First-principles data

formula & symmetry & method & result & experiment \\
\hline
AgZnF$_3$ & R$\bar{3}$c, No. 167 & DFT-HSE06 & calculated minimum vertical gap between the valence and conduction bands 3.96 eV; calculated band-gap energy (incl. SOC) 3.60 eV; calculated direct band gap with SOC 3.78 eV & - \\
CdRuO$_4$ & P2/c, No. 13 & DFT-HSE06 & calculated minimum vertical gap between the valence and conduction bands 1.28 eV & - \\
Cu$_2$C$_3$N$_3$H$_3$I$_2$ & Cmc2$_1$, No. 36 & DFT-HSE06 & calculated minimum vertical gap between the valence and conduction bands 2.16 eV; calculated band-gap energy (incl. SOC) 2.00 eV; calculated direct band gap with SOC 2.00 eV & - \\
C7H4N3OTl & P21/c & r²SCAN+rVV10 & calculated minimum vertical gap between the valence and conduction bands 2.13 eV; calculated band-gap energy (incl. SOC) 1.94 eV & - \\
Li$_4$FeW$_3$O$_{12}$ & P2, No. 3 & r²SCAN+U & calculated minimum vertical gap between the valence and conduction bands 1.86 eV; calculated band-gap energy (incl. SOC) 1.71 eV & - \\
NaY(SO4)2 & P21/m & DFT-HSE06 & calculated minimum vertical gap between the valence and conduction bands 7.55 eV; calculated band-gap energy (incl. SOC) 7.40 eV & - \\
Na$_2$NiGaO$_4$ & P2/m, No. 10 & DFT-HSE06 & calculated minimum vertical gap between the valence and conduction bands 2.15 eV & - \\
C7H2Ag2O6 & C2/c & DFT-HSE06 & calculated minimum vertical gap between the valence and conduction bands 3.22 eV; calculated band-gap energy (incl. SOC) 3.05 eV & - \\
RbLiLu$_2$O$_4$ & Cmcm, No. 63 & DFT-HSE06 & calculated minimum vertical gap between the valence and conduction bands 5.28 eV; calculated band-gap energy (incl. SOC) 5.25 eV; calculated direct band gap with SOC 5.27 eV & - \\
Sr3SiO & Imma & DFT-HSE06 & calculated minimum vertical gap between the valence and conduction bands 0.57 eV; calculated band-gap energy (incl. SOC) 0.57 eV & Sr3SiO (Pnma): band gap 0.84 eV (powder, diffuse reflectance) \\
Pu2Cl3F & C2/m & DFT-HSE06 & calculated minimum vertical gap between the valence and conduction bands 0.26 eV & - \\
C$_6$H$_5$NO$_4$S & P2$_1$/c, No. 14 & DFT-HSE06 & calculated minimum vertical gap between the valence and conduction bands 3.33 eV; calculated band-gap energy (incl. SOC) 3.33 eV & - \\
CsK2As & Fm-3m & DFT-HSE06 & calculated minimum vertical gap between the valence and conduction bands 1.73 eV; calculated band-gap energy (incl. SOC) 1.66 eV & - \\
CuHfF6 & Fm-3m & DFT-HSE06 & calculated minimum vertical gap between the valence and conduction bands 4.48 eV; calculated band-gap energy (incl. SOC) 4.30 eV & - \\
C$_3$H$_5$N$_5$O$_3$Zn & Cc, No. 9 & DFT-HSE06 & calculated minimum vertical gap between the valence and conduction bands 6.29 eV; calculated band-gap energy (incl. SOC) 6.24 eV & - \\
C$_{17}$H$_{13}$NO$_4$Ti & P2$_1$, No. 4 & DFT-HSE06 & calculated minimum vertical gap between the valence and conduction bands 3.61 eV; calculated band-gap energy (incl. SOC) 3.61 eV & - \\
K3Ba2AmO6 & C2/m & DFT-HSE06 & calculated minimum vertical gap between the valence and conduction bands 2.74 eV & - \\
Zn$_3$In$_2$S$_6$ & P3m1, No. 156 & DFT-HSE06 & calculated minimum vertical gap between the valence and conduction bands 0.77 eV; calculated band-gap energy (incl. SOC) 0.75 eV & band gap 2.8 eV (optical absorption) \\
h-MgO & P63/mmc & DFT-HSE06 & calculated minimum vertical gap between the valence and conduction bands 5.05 eV; calculated band-gap energy (incl. SOC) 5.05 eV & MgO (Fm-3m): band gap 8.0 eV (probably optical gap); MgO (rock-salt, Fm-3m): band gap 7.8 eV (approximate) \\
Li$_2$CdRuF$_8$ & Cmmm, No. 65 & DFT-HSE06 & calculated minimum vertical gap between the valence and conduction bands 2.92 eV & - \\
BaAlIO$_6$ & P312, No. 149 & DFT-r2SCAN & calculated minimum vertical gap between the valence and conduction bands 3.71 eV; calculated band-gap energy (incl. SOC) 3.59 eV & - \\
KLiNp$_2$Se$_4$ & Cmcm, No. 63 & r²SCAN+rVV10 & calculated minimum vertical gap between the valence and conduction bands 0.07 eV; calculated band-gap energy (incl. SOC) 0.12 eV & - \\
MgGa$_2$Te$_4$ & I$\bar{4}$, No. 82 & DFT-HSE06 & calculated minimum vertical gap between the valence and conduction bands 2.44 eV; calculated band-gap energy (incl. SOC) 1.88 eV; calculated direct band gap with SOC 2.12 eV & - \\
Li2Sc2ZrS6 & C2/m & DFT-HSE06 & calculated minimum vertical gap between the valence and conduction bands 2.77 eV; calculated band-gap energy (incl. SOC) 2.19 eV & - \\